{"formula": "cubic perovskite RbPbF3", "sg": "Pm-3m, No. 221", "xc": "r2SCAN", "G-modulus [GPa]": 15.9, "elastic modulus [GPa]": 42.7, "Poisson ratio (ν)": 0.34, "density [g/cm^3]": 5.26, "bulk modulus (K) [GPa]": 45.3, "universal elastic anisotropy index": 4.3}
{"formula": "Zr2MnZn16", "sg": "R3m, No. 160", "xc": "r2SCAN", "G-modulus [GPa]": 67.0, "elastic modulus [GPa]": 167, "Poisson ratio (ν)": 0.25, "density [g/cm^3]": 7.60, "bulk modulus (K) [GPa]": 109, "universal elastic anisotropy index": 0.03}
{"formula": "LiCaGaN2", "sg": "P21/c", "xc": "r2SCAN", "G-modulus [GPa]": 91.9, "elastic modulus [GPa]": 218, "Poisson ratio (ν)": 0.18, "density [g/cm^3]": 4.10, "bulk modulus (K) [GPa]": 115, "universal elastic anisotropy index": 0.14, "measured": "LiCaGaN2 (monoclinic): density = 4.042 g/cm³ (173 K, calculated from X-ray cell)"}
{"formula": "SrAlSnH", "sg": "P3m1, No. 156", "xc": "r2SCAN", "G-modulus [GPa]": 34.2, "elastic modulus [GPa]": 81.8, "Poisson ratio (ν)": 0.19, "density [g/cm^3]": 4.34, "bulk modulus (K) [GPa]": 41.7, "universal elastic anisotropy index": 0.83}
{"formula": "Ba2HfAs3", "sg": "Cmcm, No. 63", "xc": "r²SCAN+rVV10", "G-modulus [GPa]": 23.9, "elastic modulus [GPa]": 61.2, "Poisson ratio (ν)": 0.28, "density [g/cm^3]": 6.26, "bulk modulus (K) [GPa]": 45.8, "universal elastic anisotropy index": 0.63}
{"formula": "alpha-MnAs", "sg": "P63/mmc, No. 194", "xc": "r2SCAN", "G-modulus [GPa]": 44.5, "elastic modulus [GPa]": 110, "Poisson ratio (ν)": 0.24, "density [g/cm^3]": 6.21, "bulk modulus (K) [GPa]": 69.2, "universal elastic anisotropy index": 0.34, "measured": "density = 6.18 g/cm³, bulk modulus = 28.8 GPa (single crystal, Reuss value from compliances measured by Dörfler and Bärner)"}
{"formula": "Hf2NbC2", "sg": "C2/c, No. 15", "xc": "r2SCAN", "G-modulus [GPa]": 132, "elastic modulus [GPa]": 323, "Poisson ratio (ν)": 0.23, "density [g/cm^3]": 10.9, "bulk modulus (K) [GPa]": 194, "universal elastic anisotropy index": 0.28}
{"formula": "TaNi4Ga", "sg": "C2/m, No. 12", "xc": "r2SCAN", "G-modulus [GPa]": 76.4, "elastic modulus [GPa]": 205, "Poisson ratio (ν)": 0.34, "density [g/cm^3]": 11.1, "bulk modulus (K) [GPa]": 214, "universal elastic anisotropy index": 1.5}